DFT results

Within PBEsol+DMFT, La2Co4SbAs3 (space group Amm2) is found to have a computed band gap of 0.0 eV.
L12 ZrRh3 (space group Pm-3m) (+2.4% biaxial strain in the (111) plane) was studied in HSE03, where its computed band gap equals 0.0 eV.
Within DD-RSH-CAM, ilmenite-type MgGeO3 (space group R-3) is found to have a computed band gap of 7.9 eV. In experiments on MgGeO3 (Pbca), the optical gap is 5.68 eV (polycrystal, 295 K, diffuse reflectance).
Within rVV10, Nb3Se2Te4 (space group P3m1, No. 156) (at 1 GPa) is found to have a computed band gap of 0.0 eV.
Within HISS, the tin oxide SnO (space group Pmn2_1, No. 31) (+2.25% shear strain between [100] and [010]) is found to have a computed band gap of 2.4 eV. In the lab, unstrained SnO (P4/nmm) shows a band gap of 0.7 eV.
Ag2In2SeS3 (space group C2, No. 5) was studied in LDA (remark: doubtful: the gap is so narrow that the bands may be crossed or inverted), where its computed band gap equals 0.0 eV.
the Sc-Zr-Ag compound Sc2ZrAg3 (space group P4/mmm, No. 123) was studied in HSE06, where its computed band gap equals 0.0 eV.
Ga5N2P2As (space group Imm2, No. 44) was studied in HSE06, where its computed band gap equals 1.3 eV.